DFT results

crystal  symmetry  system  method  remark  volume [Å³/atom]  expt.
BaSr2Mg  P4/mmm  -  OFR2  -  47.3  -
GeSi3  P-4m2  +1.5% biaxial strain in the (001) plane  rSCAN  -  21.1  -
ordered Si0.5Ge0.5  P3m1, #156  -  GFN1-xTB (tight binding)  -  23.2  -
intermetallic IrRhPt10  C2/m, #12  -  r2SCAN+D3(BJ)-ATM  -  15.0  -
intermetallic AgInSn  Ima2, #46  -  optPBE-vdW  -  24.4  -
ordered Ta1.5Nb0.5W  Cmm2, #35  -  TM  -  17.1  -
FeIr7  Fm-3m  -  DFT-HSE06  not the ground state  13.9  -
Mo2BSn  P6_3/mmc, #194  -  DFT-PBEsol  -  14.7  -
Fe2Mn2ZrHfP4  C222, #21  -  AM05  -  12.6  -
AlVO4 (aluminum vanadium oxide)  F-43m, #216  +2% (001) biaxial strain  CHGNet 0.3.0 (machine-learned potential)  -  21.9  -
La2NiZnSi2  Pmm2  -  r2SCAN+rVV10  -  21.4  -
intermetallic V3Co6Zn2Ga  Immm, #71  -  PET-OMat-S (machine-learned potential)  -  11.8  -
rock-salt SrO  Fm-3m  +1.5% uniaxial strain along [001]  DFT (LDA)  -  16.4  unstrained SrO (Fm-3m): volume 17.19 Å³/atom (298 K, diffraction)
anatase TiO2  I4_1/amd, #141  -  PET-MAD-S 1.6 (machine-learned potential)  -  11.3  volume 11.37 Å³/atom (298 K, diffraction)
intermetallic YNiAl2  Cmcm, #63  -  HISS  -  17.6  -
Mo3TaSe7Te  P3m1, #156  -  BEEF-vdW  -  23.1  -
intermetallic CoCuPd8  Cmmm, #65  -  DFT-r2SCAN  -  14.3  -
BaZn2GaSi (barium zinc gallium silicide)  I4mm, #107  -  PET-OMat-S (machine-learned potential)  -  21.7  -
In3Al2N4Sb  Imm2  -  DFT-r2SCAN  -  17.7  -
Ga4As2PSb  I-4  -  PET-OMAD-S+D3(BJ) (machine-learned potential)  -  22.6  -
intermetallic Mg4GaSn  P4/mmm, #123  -  PET-OMAD-S (machine-learned potential)  -  23.9  -
Hf3N4 (hafnium nitride)  C2/m, #12  -  MACE-MPA-0 (machine-learned potential)  -  13.1  Hf3N4 (I-43d): volume 10.75 Å³/atom (diffraction)
KHF2  R-3m, #166  -  DFT-r2SCAN  -  17.0  KHF2 (I4/mcm): volume 13.68 Å³/atom (diffraction)
intermetallic SrCaPtCu  F-43m, #216  -  BLYP  -  25.0  -
K2CsSbO4  I-42m, #121  pressure: 5 GPa  DFT-PBEsol  -  18.9  -
MoPt2-type Pt2V  -  -0.75% (010) biaxial strain  rev-vdW-DF2  -  14.4  unstrained Pt2V (Immm): volume 14.39 Å³/atom (diffraction)
VTa4TiC6 (vanadium tantalum titanium carbide)  P-3m1, #164  -  DFT-PBEsol  -  10.4  -
intermetallic TaW5  Cmmm, #65  -1.2% [001] uniaxial strain  HISS  -  15.9  -
LaAgW2O8 (lanthanum silver tungsten oxide)  I-4, #82  -  DFT-PBEsol  -  13.7  -
Y2N (yttrium nitride)  R-3m, #166  -  PET-MAD-S 1.6 (machine-learned potential)  -  21.6  -
NbO (niobium oxide)  Pm-3m, #221  +1% [111] uniaxial strain  OFR2  -  12.4  unstrained NbO (Pm-3m): volume 12.44 Å³/atom (diffraction)
Al4InSb3As2  I-4m2, #119  -  DFT-r2SCAN  -  27.8  -